Computed values

With r2SCAN meta-GGA, we obtain for F₆GeTe (No. 148) a mh* (harmonic average over directions) of 0.171 m_0.

Calculations on K2NiF4-type barium orthostannate (uniaxial strain ∥ [110]: -1%) with DFT (PBEsol) (remark: doubtful) yield a mh* (harmonic average over directions) of 1.677 m_0.

Calculations on PbBeSSe (Cm) with DFT (PBEsol) yield a mh* (harmonic average over directions) of 0.565 m_0.

Calculations on monoclinic AlNbO4 (C2/m) with r2SCAN meta-GGA (remark: doubtful) yield a mh* (harmonic average over directions) of 2.955 m_0.

With rVV10+U, we obtain for ordered PbSn₀.₅Si₀.₅P₂ (No. 82) (remark: doubtful: the gap is so narrow that the bands may be inverted) a mh* (harmonic average over directions) of 0.520 m_0.

Calculations on Al₂Se₄Te (No. 12) with SCAN yield a mh* (harmonic average over directions) of 0.735 m_0.

With DFT (PBEsol), we obtain for CuMnO₂ (No. 2) (uniaxially strained by +2% along [100], zero transverse strain) a mh* (harmonic average over directions) of 1.709 m_0, a maximum atom-resolved spin moment of 3.502 μB and a uniaxial stress (tension positive) of 4.626 GPa. As measured, unstrained CuMnO2 (triclinic, magnetically ordered, P-1) has an ordered moment of 3.05 μB (powder, for Mn, earlier neutron diffraction).

Calculations on ordered Ga₀.₂Al₀.₈Sb₀.₂As₀.₈ (No. 44) with r2SCAN meta-GGA yield a mh* (harmonic average over directions) of 0.307 m_0.